Formula & Space group & Case & Functional & Remark & Cell volume per atom [Å³/atom] & observed \\
\hline
zinc-blende cadmium monosulfide & #216 & -1.5% biaxial strain parallel to (111) & LDA & - & 24 & unstrained CdS (F-43m): volume 24.81 Å³/atom (diffraction) \\
Ta3MoC2 & #156 & - & r²SCAN & - & 13 & - \\
LiAlGe & I41md & - & PBEsol & - & 20 & LiAlGe (F-43m): volume 17.81 Å³/atom (293 K, diffraction) \\
ordered Li2Se0.5S0.5 & #166 & 1/1 SL & PBEsol & - & 16 & - \\
cubic dimagnesium silicide & - & - & LDA & - & 21 & volume 21.22 Å³/atom (diffraction) \\
B2 IrAl & #221 & under an applied pressure of 8 GPa & PBEsol & - & 13 & - \\
Ca3Pb & #221 & - & PET-OMAD-S (machine-learned potential) & - & 31 & - \\
lanthanum hexaboride & #221 & - & PBE & - & 10 & volume 10.26 Å³/atom (diffraction) \\
B20 PtAl & - & under an applied pressure of 7.5 GPa & LAK & - & 14 & - \\
Mg2AgAu & #123 & - & PET-OMAD-S (machine-learned potential) & - & 17 & - \\
rutile-type rhodium(IV) oxide & - & -3% biaxial strain parallel to (110) & PBEsol & - & 10 & - \\
zinc-blende gallium monophosphide & #216 & - & PBEsol & - & 20 & volume 20.24 Å³/atom (diffraction) \\
L12 Pt3In & #221 & - & PBEsol & - & 16 & volume 15.86 Å³/atom (diffraction) \\
elemental sodium & #229 & under an applied pressure of 6 GPa & EAM (force field) & - & 26 & Na (Im-3m) at ambient pressure: volume 37.71 Å³/atom (5 K, diffraction) \\
aluminium antimonide & #216 & - & PET-OMat-S (machine-learned potential) & - & 30 & volume 28.86 Å³/atom (diffraction) \\
ordered ZnS0.5Te0.5 & #160 & uniaxially strained by -1% along [0001] & LDA & - & 23 & - \\
Ge2Si & #141 & - & LAK & - & 23 & - \\
ordered Mg0.5Zn0.5Te & #115 & - & PBEsol & doubtful & 31 & - \\
ordered Sc0.5Ga0.5N & #156 & - & LDA & - & 13 & - \\
hcp Mg & P63/mmc & - & r²SCAN & - & 23 & volume 23.24 Å³/atom (diffraction) \\
Pd3Lu & Pm-3m & - & PET-OMAD-S (machine-learned potential) & - & 16 & volume 16.43 Å³/atom (diffraction) \\
Mo2ZrTiN4 & #99 & - & SevenNet-l3i5 (machine-learned potential) & - & 11 & - \\
TlLi2Sb & #225 & - & r²SCAN & - & 22 & - \\
TiNbMoAl & F-43m & - & PBE & - & 16 & - \\
rock-salt NaCl & #225 & - & PBEsol & - & 22 & volume 21.99 Å³/atom (293 K, diffraction) \\
PtCu3 & #221 & uniaxially strained by +2.4% along [001] & LDA & - & 12 & - \\
AgAl3 & #139 & - & LDA & - & 16 & - \\
galena (PbS) & Fm-3m & +3% biaxial strain in the (001) plane & PET-OMAD-S (machine-learned potential) & - & 27 & unstrained PbS (Fm-3m): volume 25.86 Å³/atom (120 K, diffraction) \\
wurtzite GeC & P63mc & at 4.5 GPa & GFN1-xTB (tight binding) & - & 12 & - \\
InAuCuSb & #156 & - & PET-OMat-S (machine-learned potential) & - & 21 & - \\
RhCu & #156 & - & r²SCAN & - & 13 & - \\
HfZrNb2N4 & #119 & - & PBEsol & - & 11 & - \\